formula & symmetry & system & functional & remark & calculated bandgap energy [eV] & lab value \\
\hline
MnPS$_3$ & C2/m, monoclinic & -1% biaxial strain in the (001) plane & DFT-LDA & - & 0.40 & unstrained MnPS3 (C2/m): band gap = 3.0 eV \\
HfPtS4 & P2/m & - & GW (G0W0@PBE) & - & 1.41 & - \\
Mo$_2$S$_2$SeTe & P3m1, trigonal & -1% uniaxial strain along [11-20] & HSE & - & 0.75 & - \\
Fe$_4$BaKAs$_4$ & C2/m, monoclinic & +2.25% biaxial strain in the (100) plane, other dimensions held & GGA-PBEsol & - & 0.00 & - \\
CaF2 & Fm-3m & - & GW (G0W0@PBE) & - & 10.69 & band gap = 12.0 eV (fluorite) \\
wurtzite AlSb & - & -2.4% biaxial strain in the (0001) plane & GW (G0W0@LDA) & - & 1.28 & unstrained AlSb (phase not stated): band gap = 1.6 eV (indirect, approximate absorption edge, optical absorption) \\
Pt$_2$Se$_3$Te & P3m1, trigonal & - & PBE+D3(BJ) & - & 0.00 & - \\
GeSi$_7$ & P-43m, cubic & +2% uniaxial strain along [111] & DFT-LDA & - & 0.25 & - \\
MoWS$_2$Se$_2$ & P3m1, trigonal & -3.6% biaxial strain in the (0001) plane, other dimensions held & GLLB-SC & - & 0.45 & MoWS2Se2 (alloy, P63/mmc): optical gap = 1.74 eV (nanostructure, UV-Vis absorbance) \\
greenockite (CdS) & - & started as wurtzite & HSE06@PBE & - & 2.04 & band gap = 2.41 eV (wurtzite, direct) \\
Ni$_5$PtFe$_2$ & P4/mmm, tetragonal & +1% uniaxial strain along [001] & DFT-LDA & - & 0.00 & - \\
ScMn$_2$BiO$_6$ & R3, rhombohedral & - & LDA+U & - & 0.38 & - \\
TaVO5 & I4mm & on the lattice of TaNbO5 & GGA-PBEsol & doubtful: the gap is so narrow that the bands may be crossed or inverted & 0.05 & - \\
SiGe & F-43m & on the lattice of SiSn & PBEsol0 & doubtful: the run may have ended in a false, metastable or unconverged electronic or spin state & 0.00 & Si0.5Ge0.5 (alloy, amorphous): optical gap = 1.43 eV (film, hydrogenated a-Si,Ge:H, about 50 at.% Ge, magnetron sputtered, Tauc plot) \\
ScB$_7$N$_8$ & Amm2, orthorhombic & - & rev-vdW-DF2 & - & 1.69 & - \\
monoclinic NiP$_2$ & - & -0.8% biaxial strain in the (100) plane & HSEsol & doubtful: the k-points may have missed a band edge, or a crossing of bands & 1.24 & unstrained NiP2 (C2/c): optical gap = 0.73 eV (298 K) \\